DFT results

We ran PET-MAD-S 1.6 (machine-learned potential) on HfAl (space group P4/mmm) (at the lattice parameters of TiAl) and found that its bulk modulus B is 172 GPa.
We ran AM05 on ordered Sn0.5Si0.5O2 (space group F-43m) and found that its bulk modulus B is 103 GPa.
We ran SevenNet-l3i5 (machine-learned potential) on Pb2SnTiO6 (space group Pmm2) and found that its bulk modulus B is 63 GPa.
We ran PET-OMat-S (machine-learned potential) on RuNiSi2 (space group P2_1) and found that its bulk modulus B is 211 GPa.
We ran MACE-MPA-0 (machine-learned potential) on hexagonal-diamond Ge (space group P63/mmc) and found that its bulk modulus B is 77 GPa. When Ge (Fd-3m) is measured, the bulk modulus is 74 GPa (ultrasonic transit times to 6 GPa).
We ran PW91 on LiIn3 (space group Pm-3m) (on the lattice of YIn3) and found that its bulk modulus B is 25 GPa.
When Li2NiHfS4 (space group P2/m) is calculated with PBEsol, the bulk modulus B is 56 GPa.
We ran EAM (force field) on Pd2Co3 (space group I4/mmm) and found that its bulk modulus B is 187 GPa.
We ran PBEsol on Mo (space group Im-3m) and found that its bulk modulus B is 286 GPa. Experiment gives it a bulk modulus of 273 GPa (bcc).
When ordered Zr0.5Ti0.5Si (space group Pmmm) is calculated with MACE-MPA-0 (machine-learned potential), the bulk modulus B is 116 GPa.
We ran LDA on InI (space group Pm-3m) and found that its bulk modulus B is 28 GPa.
When α-Al is calculated with LDA, the bulk modulus B is 84 GPa. Experiment gives it a bulk modulus of 75.5 GPa (99.996% purity).